Computed values

[r2SCAN] W5AuBi (space group P-4m2, No. 115): calculated electronic band gap = 0.0 eV
[HSE06] Bi2TcO5 (space group P4/ncc, No. 130): calculated electronic band gap = 1.7 eV
[r2SCAN+U] Ti2O3 (space group I4_1/amd, No. 141): calculated electronic band gap = 0.0 eV; vs experiment: Ti2O3 (corundum, R-3c): band gap = 0.2 eV (optical conductivity)
[r2SCAN+U+rVV10] WSeF2 (space group C2/c): calculated electronic band gap = 1.2 eV
[r2SCAN+U] KCuNiF6 (space group F-43m): calculated electronic band gap = 1.1 eV
[HSE06 with spin-orbit coupling] LiTlS2 (space group P-3m1): calculated electronic band gap = 1.5 eV
[r2SCAN] TiNi (space group P31m, No. 157): calculated electronic band gap = 0.0 eV; vs experiment: TiNi (phase not stated): band gap = 0 eV (metallic, no gap)
[HSE06] Mg2Al4ZrSiN8 (space group Pm, No. 6): calculated electronic band gap = 3.0 eV
[HSE06] MgBeH4 (space group Pnma, No. 62): calculated electronic band gap = 5.4 eV
[HSE06] α-AlPO4: calculated electronic band gap = 7.7 eV; vs experiment: AlPO4 (phase not stated): optical gap = 8.1 eV
[HSE06] CsNaMn2P2 (space group P4/nmm, No. 129): calculated electronic band gap = 1.6 eV
[r2SCAN+U] Ni2TiO4 (space group Cmmm, No. 65): calculated electronic band gap = 3.2 eV
[G0W0 with spin-orbit coupling] Bi4O7 (space group P-1, No. 2): calculated electronic band gap = 2.4 eV; vs experiment: band gap = 1.89 eV (optical gap quoted from earlier work)
[r2SCAN] Ti8C2N3 (space group C2/m): calculated electronic band gap = 0.0 eV
[HSE06] Rb6As2TeSe3S4 (space group P21/m): calculated electronic band gap = 2.6 eV
[HSE06] GdAl22O34 (space group P-1, No. 2): calculated electronic band gap = 1.5 eV
[r2SCAN+U+rVV10] MnO (space group P4/nmm, No. 129): calculated electronic band gap = 1.1 eV; vs experiment: MnO (Fm-3m): band gap = 4.1 eV (powder, O K-edge x-ray emission and absorption)
[DD-r2SCANH with spin-orbit coupling] Ba2ZnMoO6 (space group Pmc2_1, No. 26): calculated electronic band gap = 4.0 eV
[r2SCAN] Hf2CuSi3 (space group Pmmn, No. 59), treated as non-magnetic: calculated electronic band gap = 0.0 eV
[r2SCAN+rVV10] CaY2S4 (space group Cmmm, No. 65): calculated electronic band gap = 0.7 eV
[r2SCAN+rVV10] Ba2Zn4Mn2As2Te5 (space group I-4m2, No. 119): calculated electronic band gap = 0.8 eV
[r2SCAN] NaLiHgGe (space group Pnma, No. 62): calculated electronic band gap = 0.0 eV
[r2SCAN] Sr2TaP2 (space group P-42_1m, No. 113): calculated electronic band gap = 0.0 eV
[HSE06] soda niter (NaNO3): calculated electronic band gap = 5.2 eV
[HSE06] K2GeH6 (space group Fm-3m, No. 225): calculated electronic band gap = 1.9 eV
[r2SCAN] LaCu3O6 (space group C2/m): calculated electronic band gap = 0.4 eV
[r2SCAN] TiO2 (space group P3121): calculated electronic band gap = 4.1 eV; vs experiment: TiO2 (phase not stated): band gap = 3.05 eV (at T above 800 K)
[r2SCAN+rVV10] Sn5Te4 (space group P3m1, No. 156): calculated electronic band gap = 0.0 eV
[r2SCAN] MoMn2C (space group C2/c, No. 15): calculated electronic band gap = 0.0 eV
[r2SCAN] PtAgC (space group P-3, No. 147): calculated electronic band gap = 0.0 eV
[r2SCAN+rVV10] Ti2Se5 (space group P-3m1, No. 164): calculated electronic band gap = 0.0 eV
[r2SCAN] Li3NbO3 (space group Pm): calculated electronic band gap = 1.4 eV